Simulation summary

Formula & Space group & Case & Theory & Cell volume per atom [Å^3/atom] & measured \\
\hline
HfCo3B2 & P6/mmm & - & r2SCAN+rVV10 & 10 & volume 10.27 Å³/atom (diffraction) \\
α-Zr & P63/mmc & - & DFT (r2SCAN) & 24 & volume 23.28 Å³/atom (diffraction) \\
DyPdCd2 & Cmcm & - & DFT (r2SCAN) & 21 & - \\
Nb14Al28C35N & R3 & no spin & DFT (r2SCAN) & 11 & - \\